Simulation summary

Q: What does LDA give for CuGaZn in No. 129?
A: The atomic volume is 15.0 Å^3/atom.

Task: estimate the HSE06 result for LiZnNO4 in I-4.
Answer: computed minimum direct band gap 7.191 eV

Q: What does r2SCAN+D3(BJ) give for NaSr2LaSe4 in P2/m (-0.5% biaxial strain in the (001) plane)?
A: The direction-averaged optical dielectric constant is 5.119 and the n$_{avg}$ (long-wavelength limit, mean over directions) is 2.263.

Task: estimate the PET-OMAD-S (machine-learned potential) result for Bi$_{4}$Mg$_{3}$ZnZr$_{4}$ in No. 107.
Answer: modulus of rigidity (Hill average) 28.38 GPa, modulus of elasticity (Hill average) 72.50 GPa, maximum zone-centre vibrational frequency of the computational cell 235.8 cm⁻¹, energy of mixing ΔE$_{mix}$ (reference states: MgZrBi and ZnZrBi, both in space group P4/nmm) 10.26 meV per atom, Poisson's ratio (Voigt–Reuss–Hill average) 0.278 and longitudinal sound velocity v$_{l}$ (polycrystalline) 3.437 km s⁻¹

Q: What does PET-OMat-S (machine-learned potential) give for Ga2Al2N3P in P3m1 (+0.8% biaxial strain in the (0001) plane)?
A: The frequency of the lowest Γ-point optical mode (negative values denote imaginary frequencies) is 78.61 cm⁻¹.

Q: What does r²SCAN give for Ca$_{2}$IrN$_{2}$Pt in No. 47 (remark: doubtful)?
A: The electron-phonon mass enhancement parameter λ is 0.132 and the 300 K electron mean free path is 30.32 nm.

When CaCuP (hexagonal, planar Cu-P sheets, P63/mmc) is measured, the band gap is 0.9 eV (film, optical transmission and reflection).
Task: estimate the HISS result for CaCuP in No. 194 (remark: doubtful).
Answer: computed E$_{gap}$ 0.95 eV

Task: estimate the PET-OMat-S (machine-learned potential) result for AuNaS in No. 63.
Answer: bulk modulus B 21 GPa

In experiments on unstrained AlCuS2 (I-42d), the highest zone-centre phonon is 446 cm⁻¹ (single crystal, 300 K, Raman scattering).
Q: What does GAM give for AlCuS$_{2}$ in No. 194 (+1.2% uniaxial strain along [11-20]) (remark: without LO-TO splitting)?
A: The highest optical phonon frequency at Γ is 460 cm⁻¹.

Q: What does r2SCAN+D3(BJ)-ATM give for Sc3Ti3Ru2Al4 in I4/mmm (+4.5% shear strain between [100] and [001])?
A: The average DOS within approximately ±0.4 eV of the Fermi level is 0.704 states/eV per atom, the energy relative to the unstrained structure is 9.073 meV per atom and the shearing stress (τ) is 3.940 GPa.

Task: estimate the PBEsol+U result for STeZn$_{2}$ in No. 160.
Answer: atomic volume 22.7 Å^3/atom

Q: What does r2SCAN+rVV10 give for BiIn$_{2}$O$_{8}$P in No. 71?
A: The E$_{form}$ is -1.55 eV/atom.

Task: estimate the r²SCAN result for GaMgYZn$_{2}$ in No. 119.
Answer: density 5.444 g cm⁻³, average nearest-neighbor distance 2.628 Å, unit-cell edge length a 4.160 Å, lattice parameter c 11.06 Å and mean distance between the gallium site and the 8 closest atoms 2.776 Å

Task: estimate the PBEsol result for GeIn$_{2}$MgO$_{6}$ in No. 146.
Answer: computed minimum direct band gap 2.071 eV

Q: What does r2SCAN0 give for AgBrCl$_{3}$Na$_{3}$ in No. 221?
A: The computed E$_{gap}$ is 4.49 eV.

Q: What does LDA give for Ba$_{2}$H$_{2}$Se in No. 139?
A: The E$_{form}$ is -1.33 eV/atom.

Task: estimate the r²SCAN result for CdPbSe$_{2}$ in No. 26.
Answer: atomic volume 33.1 Å^3/atom

Task: estimate the PBEsol result for LaSiZn in No. 119.
Answer: electron-phonon resistivity at 300 K 64.0 micro-ohm cm

Q: What does PBEsol give for AlAsLaP in No. 160 (on the lattice of TlAlPAs)?
A: The frequency of the lowest Γ-point optical mode (negative values denote imaginary frequencies) is -57.60 cm⁻¹.

Task: estimate the HSE06+D3 result for BCl in No. 137 (at 2 GPa).
Answer: (V − V$_{0}$)/V$_{0}$ -17.96 %

Q: What does r²SCAN give for HgSe$_{2}$Zn in No. 65?
A: The electron effective mass m* is 0.05 m_e.

Q: What does r²SCAN give for AlSbTeZn in No. 160 (+2% uniaxial strain along [1-100])?
A: The computed E$_{gap}$ is 1.50 eV.

Q: What does r²SCAN give for In$_{3}$Sc$_{2}$Te$_{6}$Y in No. 12?
A: The computed E$_{gap}$ is 0.00 eV.

Q: What does PBEsol give for PbSiSn$_{2}$ in No. 156?
A: The frequency of the lowest Γ-point optical mode (negative values denote imaginary frequencies) is 20.89 cm⁻¹.